Calculated properties

| crystal | symmetry | lab value | method | result |
|---|---|---|---|---|
| Nb2CaKO6F | Imma | - | r²SCAN | a-axis electron effective mass 0.62 m₀; electron m* (∥ c) 0.98 m₀; electron effective mass along b 1.2 m₀ |
| CoSeO4·5H2O | P-1 | - | r2SCAN+U+rVV10 | m_e* at 26° from the (010) plane normal 0.71 m₀; electron effective mass m_e* at 20° from a 0.77 m₀; electron effective mass m_e* at 22° from c 0.84 m₀ |
| Na4GeO3 | Cc | - | r²SCAN | effective electron mass at 9° to the [10−1] direction 0.96 m₀; effective electron mass at 10° to the [101] direction 1.3 m₀ |
| OsBaF6 | R-3 | - | r²SCAN | electron m* (∥ c) 22 m₀ |
| Rb3Hg2Cl2F5 | I4/mmm | - | r²SCAN | effective mass of conduction electrons within the a–b plane 0.53 m₀; electron m* (∥ c) 0.48 m₀ |
| FeEu3O6 | Cmc2_1 | - | r2SCAN+U | electron m* (∥ c) 15 m₀ |
| Sr2MgCl6 | P21/c | - | r2SCAN+rVV10 | electron effective mass along b 0.38 m₀; electron effective mass m_e* at 16° from a 0.40 m₀; electron effective mass at 16° from c* 0.41 m₀ |
| C13H9ClN2O4 | P-1 | - | r2SCAN+rVV10 | electron effective mass m_e* at 4° from c 4.0 m₀; effective electron mass at 7° to the [1−10] direction 32 m₀ |
| Ba3AsP | Cmmm | - | r2SCAN+rVV10 | electron m* (∥ c) 0.19 m₀; electron effective mass along b 0.51 m₀; a-axis electron effective mass 0.73 m₀ |
| SnHgRb2Te4 | I-42m | - | r2SCAN+rVV10 | effective mass of conduction electrons within the a–b plane 0.30 m₀; electron m* (∥ c) 0.28 m₀ |
| C30H32N2 | P-1 | - | r2SCAN+rVV10 | effective electron mass at 12° to the [1−1−1] direction 2.1 m₀; effective electron mass at 10° to the [1−11] direction 6.5 m₀; electron effective mass m_e* at 14° from a 16 m₀ |
| TcK2I2Br4 | C2/m | - | r2SCAN+rVV10 | electron effective mass along b 2.5 m₀; electron effective mass m_e* at 6° from c 2.9 m₀; effective mass of conduction electrons along a direction inclined 6° to the reciprocal lattice vector a* 10 m₀ |
| AuGaI3Br | P1 | - | r2SCAN+rVV10 | effective electron mass at 8° to the [1−10] direction 0.56 m₀; electron effective mass at 10° from c* 0.99 m₀; effective electron mass at 8° to the [110] direction 1.2 m₀ |
| RbCl2F7 | P-1 | - | r²SCAN | effective electron mass at 19° to the [1−1−1] direction 0.76 m₀; effective electron mass at 7° to the [01−1] direction 7.2 m₀; effective mass of conduction electrons along a direction inclined 20° to the reciprocal lattice vector a* 19 m₀ |
| C18H22N2O10 | P-1 | - | r2SCAN+rVV10 | m_e* at 18° from b 14 m₀ |
| ScBe2KF8 | C2/m | - | r²SCAN | electron effective mass along b 8.4 m₀ |
| CaAtF | P4/nmm | - | r2SCAN+rVV10 | effective mass of conduction electrons within the a–b plane 0.24 m₀; electron m* (∥ c) 0.31 m₀ |
| AcRh(AsO4)2 | C2/m | - | r²SCAN | electron effective mass along b 0.87 m₀; effective electron mass at 4° to the [10−1] direction 2.9 m₀ |
| Bi2Te3 | C2/m | Bi2Te3 (rhombohedral tetradymite, R-3m): electron mass 0.06 m_e (in the basal plane, quantum oscillations) | r2SCAN+rVV10 | electron effective mass m_e* at 8° from a 0.072 m₀; electron effective mass along b 0.19 m₀; electron effective mass at 8° from c* 0.90 m₀ |
| Al4InTe7 | Pmn2_1 | - | r2SCAN+rVV10 | a-axis electron effective mass 1.4 m₀; electron effective mass along b 2.4 m₀; electron m* (∥ c) 17 m₀ |
| MgMoO4 | C2/c | - | r2SCAN+rVV10 | electron effective mass m_e* at 10° from a 1.9 m₀; electron effective mass along b 3.1 m₀; electron effective mass at 10° from c* 3.8 m₀ |
| C9H11NO5S | P2_1 | - | r2SCAN+rVV10 | a-axis electron effective mass 2.9 m₀; electron effective mass along b 8.6 m₀ |
| NaH2AsO4·H2O | P2_1/m | - | r2SCAN+rVV10 | electron effective mass along b 0.54 m₀; m_e* (⊥ bc) 0.54 m₀; electron m* (∥ c) 0.60 m₀ |
| NiSb3P6O24 | R3 | - | r2SCAN+U | effective mass of conduction electrons within the a–b plane 38 m₀ |
| ZrK4S4 | P-1 | - | r2SCAN+rVV10 | effective electron mass at 21° to the [1−1−1] direction 0.76 m₀; effective electron mass at 3° to the [01−1] direction 1.3 m₀; electron effective mass m_e* at 21° from a 1.4 m₀ |
| Ni4BaO8 | R-3m | - | r2SCAN+U | effective mass of conduction electrons within the a–b plane 2.1 m₀; electron m* (∥ c) 46 m₀ |
| AlLaBaTe4 | P2_1/m | - | r2SCAN+rVV10 | effective electron mass at 6° to the [10−1] direction 0.43 m₀; electron effective mass along b 0.55 m₀; effective electron mass at 8° to the [101] direction 0.59 m₀ |
| PbSr5Se6 | C2/m | - | r2SCAN+rVV10 | effective electron mass at 2° to the [10−1] direction 0.44 m₀; electron mass transverse to that direction 0.41 m₀ |
| Pb4SeBr6 | Imm2 | - | r2SCAN+rVV10 | a-axis electron effective mass 0.26 m₀; electron effective mass along b 0.41 m₀; electron m* (∥ c) 0.60 m₀ |
| K3Cm(AsO4)2 | P2_1/m | - | r²SCAN | effective mass of conduction electrons along a direction inclined 12° to the reciprocal lattice vector a* 0.54 m₀; electron mass transverse to that direction 0.47 m₀ |
| CoFeF5 | Immm | - | r2SCAN+U | a-axis electron effective mass 42 m₀ |
| PuZnKS3 | Cmcm | - | r2SCAN+rVV10 | electron m* (∥ c) 2.0 m₀; a-axis electron effective mass 4.9 m₀ |